First-principles data

We ran revPBE on InSn (P63/mmc) (remark: doubtful) and found that its mean Fermi velocity is 10.82 10⁵ m/s.
When niobium phosphide (NbP) (I4_1md) (-1.6% uniaxial deformation along [110]) is calculated with r2SCAN meta-GGA, the mean transverse strain is 0.387 %.
We ran DFT (PBE) on CuFe (I4_1/amd) and found that its Drude plasma energy (along c) is 6.060 eV, its resistivity times mean free path, ρλ (mean over directions) is 8.117 10⁻¹⁶ Ω m², its resistivity times mean free path, ρλ (in the basal plane) is 9.545 10⁻¹⁶ Ω m² and its resistivity times mean free path, ρλ (along c) is 6.248 10⁻¹⁶ Ω m².
When I2Ni2OS (Pmm2) is calculated with LDA+U, the density of states within about 0.2 eV of the Fermi level is 0.561 states/eV per atom.
We ran MACE-MPA-0 (machine-learned potential) on InNa2Sn (P6_3/mmc) and found that its bulk modulus is 21 GPa.
We ran DFT (PBE) on Mg2PdZn (P4/mmm) and found that its volume is 17 Å³ per atom.
When PtSe8Sn3 (C2/m) ((001) in-plane biaxial strain of +1%) is calculated with rev-vdW-DF2, the mean electron mass is 0.36 electron masses.
We ran SCAN on AlO6Sc2Y (R32) (remark: doubtful: it includes the strain energy of another functional's geometry) and found that its energy of formation is -3.6 eV per atom.
When N8Si3Ti3 (P-6) is calculated with DFT (PBE), the elastic Debye temperature is 610.9 K.
We ran DFT (PBEsol) on NaCl-type tin monoselenide ((001) in-plane biaxial strain of +1%) and found that its volume is 27 Å³ per atom. Experiment gives unstrained SnSe (Fm-3m) a volume of 27.27 Å³/atom (diffraction).
We ran HSE06@PBE on wurtzite BAs (P63mc) (+1.2% biaxial strain in the (0001) plane) and found that its calculated band gap is 1.7 eV. Experimentally, unstrained BAs (zincblende, F-43m) has a band gap of 1.82 eV.
When ordered Sn0.2Si0.8C (P3m1) is calculated with DFT (PBE), the hole mass (harmonic mean over directions) is 0.607 m_e.
When VSnSe4 (P-3m1) is calculated with PBE+D3(BJ), the density of states within about 0.2 eV of the Fermi level is 0.440 states/eV per atom, the spin polarisation near the Fermi level is 69.60 % and the largest spin moment on one atom is 1.328 μB.
We ran DFT (PBE) on Au2Y (I4/mmm) and found that its energy of formation is -0.9 eV per atom. Experimentally, it has a formation enthalpy of -253.8 kJ/mol (high-temperature direct synthesis calorimetry).
When ordered AlSe0.75S0.25 (R3m) is calculated with PET-OMat-S+D3(BJ) (machine-learned potential), the volume is 24 Å³ per atom.
When AlAs2Y (P4/mmm) is calculated with WC, the mean Fermi velocity is 5.896 10⁵ m/s.
When ordered Ge1.5Si1.5N4 (R3) ((0001) in-plane biaxial strain of +1.6%) is calculated with r2SCAN meta-GGA, the calculated smallest direct gap is 3.459 eV.
When ordered Mg0.25Cd0.25Zn0.5O (Cm) is calculated with DFT (PBEsol), the calculated smallest direct gap is 0.709 eV.
When ordered Mo0.5W0.5Te2 (C2/m) (-1.5% strain along the [010] axis, no transverse cell relaxation) is calculated with rVV10 (remark: doubtful), the mean electron mass is 0.49 electron masses.
We ran DFT (PBEsol) on Cu4GaNbO8 (I-4m2) and found that its density of states within about 0.4 eV of the Fermi level is 0.260 states/eV per atom, its spin polarisation near the Fermi level is -16.55 % and its largest spin moment on one atom is 0.563 μB.
We ran PBE0 on Cd5PbS2Se4 (Cm) (+0.75% uniaxial deformation along [010]) and found that its calculated band gap is 2.2 eV.
When Cl3K2Na (P-3m1) ((0001) in-plane biaxial strain of -1.5%) is calculated with MACE-MPA-0 (machine-learned potential), the energy relative to the unstrained cell is 1.227 meV/atom and the mean in-plane stress, positive in tension is -0.451 GPa.
When BaLi2Se2 (I4/mmm) is calculated with DFT (PBE), the calculated band gap is 1.6 eV.
We ran DFT (PBE) on C (Fd-3m) (+1.5% biaxial strain in the (111) plane, other dimensions held) and found that its static permittivity is 6. Experimentally, unstrained C (diamond, Fd-3m) has a static permittivity of 5.5.
We ran DFT (PBEsol) on SnSi3 (P-4m2) (+2% biaxial strain in the (110) plane) and found that its energy relative to the unstrained cell is 7.069 meV/atom and its mean in-plane stress, positive in tension is 2.350 GPa.
When ordered NiGe0.5Si0.5 (Pmm2) (-1% uniaxial deformation along [100]) is calculated with r2SCAN meta-GGA, the density of states within about 0.2 eV of the Fermi level is 0.285 states/eV per atom and the mean Fermi velocity is 6.201 10⁵ m/s.
We ran SevenNet-l3i5 (machine-learned potential) on InO6Sc3 (Cm) and found that its shear modulus (Hill average) is 46.82 GPa, its Young's modulus (Hill average) is 126.6 GPa, its Poisson's ratio (Hill average) is 0.352, its longitudinal speed of sound in a polycrystal is 6.747 km/s, its transverse speed of sound in a polycrystal is 3.223 km/s and its elastic Debye temperature is 462.1 K.
When orthorhombic magnesium silicon nitride (constrained to the MnSiN2 lattice) is calculated with mBJ, the hole mass (harmonic mean over directions) is 1.797 m_e.
When Ga2In3N6Sb (P3m1) is calculated with PET-OMAD-S (machine-learned potential) (remark: without LO-TO splitting), the top optical phonon is 645 cm⁻¹.
When ordered KCd0.5Zn0.5Sb (P-6m2) is calculated with rVV10, the volume is 34 Å³ per atom.
When CGe2Si3 (I-4m2) is calculated with DFT (PBEsol) (remark: doubtful), the density of states within about 0.2 eV of the Fermi level is 0.083 states/eV per atom.
When F2Ge2O (C2/m) is calculated with GW (G₀W₀@PBE), the calculated band gap is 4.7 eV.